Simulation summary

DFT (PBE) predicts that Sc2NbMg in Pmm2 (at 8 GPa) (remark: doubtful: the average over energy may be far from the value at the Fermi level itself, and can even change the other way) has a density of states within about 0.2 eV of the Fermi level of 1.131 states/eV per atom.
PW91 gives SiGe in Pmma (+1.2% biaxial strain in the (100) plane) (remark: without LO-TO splitting) a highest zone-center phonon frequency of 459 cm-1. When Si0.5Ge0.5 (diamond-type random alloy, Fd-3m) is measured, the highest zone-centre phonon is 490 cm⁻¹ (film, 300 K, Raman scattering).
r²SCAN+D3(BJ) predicts that protactinium oxytribromide in C2/m has a formation energy of -2.45 eV/atom.
DFT (PBEsol) predicts that hafnium silicate in C2 (at 4 GPa) (remark: doubtful) has a hole mass (harmonic mean over directions) of 2.976 m_e.
DFT (PBE) predicts that HfS2 in I41/amd has a density of 5.630 g/cm³, a mean distance to the nearest neighbour of 2.525 Å, a lattice constant a of 5.035 Å, a lattice constant c of 11.29 Å and a shortest distance from Hf to another atom of 2.525 Å. As measured, HfS2 (hexagonal, P-3m1) has a density of 6.03 g/cm³ (theoretical density).
DFT (r2SCAN) predicts that Ti4CN3 in Pmmm (at 3 GPa) has a density of states within about 0.4 eV of the Fermi level of 0.356 states/eV per atom.
optB88-vdW predicts that ordered Ga0.8Al0.2Sb in R3m has a formation energy of -0.19 eV/atom.
DFT (r2SCAN) gives BaTi2HfO6 in R32 (at 6 GPa) a density of states within about 0.2 eV of the Fermi level of 0.302 states/eV per atom, a spin polarisation near the Fermi level of 74.28 % and a largest spin moment on one atom of 0.748 μB.
r²SCAN+rVV10 gives Ti2ZrBa3O9 in Pmm2 a calculated band gap of 2.54 eV.
DFT (PBE) gives GaK3P2 in C2/c a lattice constant a of 13.67 Å, a lattice constant b of 8.744 Å, a lattice constant c of 7.881 Å, a density of 1.825 g/cm³, a mean distance to the nearest neighbour of 2.744 Å and a β of the conventional cell of 105.8 °.
rSCAN predicts that PtSSe in P-3m1 (remark: doubtful) has a density of states within about 0.2 eV of the Fermi level of 0.124 states/eV per atom.
DFT (r2SCAN) predicts that ordered Ta0.6Nb0.4N in Amm2 (+1% biaxial strain in the (001) plane, other dimensions held) has a mean distance to the nearest neighbour of 2.232 Å, a shortest distance from Nb to its first shell of neighbours of 2.253 Å and a longest distance from Nb to its first shell of neighbours of 2.262 Å.
DFT (PBEsol) predicts that GaAlB2N4 in P-42m (remark: doubtful) has a hole mass (harmonic mean over directions) of 0.649 m_e.
SevenNet-0 (machine-learned potential) predicts that α-sodium metavanadate in C2/c has a volume of 15.0 Å³/atom. As measured, NaVO3 (Cc) has a volume of 13.74 Å³/atom (diffraction).
DFT (PBE) gives MoGeSi in P4/mmm (-0.75% biaxial strain in the (001) plane) a density of states within about 0.2 eV of the Fermi level of 0.168 states/eV per atom, an energy relative to the unstrained cell of 2.287 meV/atom and a mean in-plane stress, positive in tension of -3.213 GPa.
MACE-MPA-0 (machine-learned potential) predicts that ordered Hf0.5Zr0.5O2 in P21 has a volume of 12.0 Å³/atom.
PW91 gives β-copper(I) chloride (-0.5% biaxial strain in the (0001) plane) (remark: without LO-TO splitting) a highest zone-center phonon frequency of 247 cm-1. As measured, unstrained CuCl (F-43m) has a highest zone-centre phonon of 166 cm⁻¹ (4.2 K, inelastic neutron scattering).
DFT (PBE) predicts that InZn8Y2Na in Pmm2 (+1.6% uniaxial strain along [001], other dimensions held) has a density of states within about 0.4 eV of the Fermi level of 0.486 states/eV per atom, an energy relative to the unstrained cell of 1.378 meV/atom and a uniaxial stress, positive in tension of 1.549 GPa.
DFT (r2SCAN) gives BaMn6CoO12 in R-3 a net magnetic moment of 1.25 μB/atom.
DFT (PBE) predicts that an isolated sheet of Sn2ZrSTe4Se has a calculated band gap of 0.00 eV.
rev-vdW-DF2 predicts that Sn4SSeTe6 in P3m1 has a density of 6.324 g/cm³, a mean distance to the nearest neighbour of 2.994 Å, a lattice constant a of 4.080 Å, a lattice constant c of 24.61 Å and a mean distance from the Sn site to its 6 nearest neighbours of 3.027 Å.
PET-OMat-S (machine-learned potential) predicts that tungsten disilicide in P6/mmm has a formation energy of 0.39 eV/atom. In experiments on WSi2 (I4/mmm), the formation enthalpy is -94.1 kJ/mol (298 K).
PET-OMat-S+D3(BJ) (machine-learned potential) predicts that ordered Mg0.5Zn0.5O in R3m (+3% biaxial strain in the (0001) plane, other dimensions held) has an energy relative to the unstrained cell of 19.32 meV/atom and a mean in-plane stress, positive in tension of 8.089 GPa.
PBE0@PBE predicts that ordered Mg0.25Zn0.75Se in Pm has a calculated smallest direct gap of 3.305 eV.